Calculated properties

formula; space group; system; theory; remark; result; measured
monoclinic HfZrNbTe6 (hafnium zirconium niobium telluride); Cm; -; PBE+D3(BJ); -; computed VBM–CBM gap 0.00 eV; -
CdBeSeTe; P3m1; Br substituting for Te, 1 in 9; SevenNet-0 (machine-learned potential); -; ΔE_sub -0.34 eV; -
monoclinic ordered InP0.2As0.8; Cm; substitutional Ga on the In site (GaIn) (site 2 of 5), substituted fraction x = 1/15; GGA-PBEsol; -; "length of lattice vector a 7.372 Å; b 4.258 Å; lattice parameter c 17.57 Å; ⟨d⟩ from the doped site to its 4 NNs 2.481 Å; lattice volume change on a per-atom basis -1.401 %"; -
monoclinic B6P5As; Cm; substitutional Si on the P site (SiP) (site 5 of 5), x_Si = 10%; r²SCAN+rVV10; -; "computed width of the largest electronic gap close to E_F 1.116 eV; computed electronic gap between occupied and empty levels 0.000 eV"; -
hexagonal NbWTe4 (niobium tungsten telluride); P-6m2; substitutional Ta on the Nb site (TaNb), x_Ta = 11.1%; rev-vdW-DF2; doubtful: the cells may differ in a second way, such as a distortion that only some of them made, so their differences needn't come from the stated change; D(E) averaged from about 0.4 eV below to about 0.4 eV above E_F 0.437 states/eV per atom; -
rhombohedral GaSc2AlO6 (gallium scandium aluminum oxide); R3; -; GGA-PBE; doubtful; harmonic average of the effective mass of holes over crystal directions 1.317 m_e; -
V2Co2SnSi; P-4m2; -; PET-OMat-S (machine-learned potential); -; atomic volume 14.7 Å3/atom; -
SnS2; -; As substituting for S in a sheet, 1 in 24; GGA-PBE; -; "total spin magnetic moment of the cell 1 μ_B; largest local spin magnetic moment μ_spin 0.208 μ_B"; -
AlN (aluminum nitride); -; (001) film, roughly 8 Å in thickness, outermost Al sites occupied by Ga; revPBE; -; IP 4.02 eV; -
rhombohedral ordered Mg0.2Zn0.8O; R-3m; neutral Mg vacancy defect (VMg), 40-atom host supercell, chemical potentials taken from the elemental phases; r²SCAN; doubtful: it includes the strain energy of another functional's geometry; formation energy 7.72 eV; -
M'-YTaO4; P2/c; -; GGA-PBEsol; -; computed VBM–CBM gap 3.97 eV; optical gap = 5.1 eV (at an unstated temperature, from absorption and luminescence, on a powder)
MoSTe; -; P substituting for S in a sheet, 14.3% P; GGA-PBEsol; -; "total spin magnetic moment of the cell 1 μ_B; largest local spin magnetic moment μ_spin 0.131 μ_B"; -
trigonal La5YO9 (lanthanum yttrium oxide); P3m1; neutral O vacancy defect (VO) (site 2 of 9), 45-atom supercell; GGA-PBEsol; -; "mean outward relaxation of the nearest neighbours around the defect 0.103 Å; maximum displacement of a host atom from its unrelaxed position 0.117 Å"; -
hexagonal WMoS2Se2; P-6m2; substitutional Ga on the W site (GaW), substituted fraction x = 1/4; PBE+D3(BJ); doubtful; "total spin magnetic moment of the cell 0.345 μ_B; largest local spin magnetic moment μ_spin 0.022 μ_B"; -
monoclinic ordered Hf0.5Ti0.5O2; C2/m; (001) surface, d_slab = 19.4 Å; GGA-PBEsol; -; IP 6.75 eV; -
SiSe2; Fdd2; -; GGA-PBE; -; "volumetric mass density 3.255 g/cm³; avg. NN distance r_NN 2.307 Å; length of lattice vector a 11.27 Å; b 23.48 Å; lattice parameter c 8.610 Å; mean interatomic distance between silicon and its 4 nearest neighbouring atoms 2.312 Å"; SiSe2 (Ibam): density = 3.65 g/cm³
trigonal Ti2C; R-3m; (11-20) surface, d_slab = 6.1 Å; PET-OMAD-S (machine-learned potential); -; surface energy 2.91 J/m^2; -
α-GeSe; Pnma; sheet, 2L; HSE06@PBE; -; computed direct gap E_g,dir 1.518 eV; GeSe (Pnma): smallest direct gap = 1.52 eV (nanostructure, 4 layers, diffuse reflectance)
NaLuO2; I41/amd; (001) surface, 7.5 Å film; PBE0@PBE; -; computed direct gap E_g,dir 5.123 eV; -
HfZr4C2N3; C2/m; neutral Hf interstitial, 30-atom cell, from the pure elements; PET-OMat-S (machine-learned potential); -; formation energy 8.69 eV; -
Pd3P (palladium phosphide); -; (010) film, roughly 7 Å in thickness, outermost Pd sites occupied by Pt; GGA-PBEsol; -; computed VBM–CBM gap 0.00 eV; -
ZrTiGe2Si2; C2; -; LDA; doubtful: it includes the strain energy of another functional's geometry; E_form -0.57 eV atom⁻¹; -
cubic V; Im-3m; -; GGA-PBEsol; -; "D(E) averaged from about 0.2 eV below to about 0.2 eV above E_F 1.776 states/eV per atom; mean Fermi speed 3.939 10⁵ m/s"; -
tetragonal NbSiAs; P4/nmm; (100) surface, d_slab = 6.9 Å; PET-MAD-S 1.6 (machine-learned potential); -; surface energy 2.00 J/m^2; -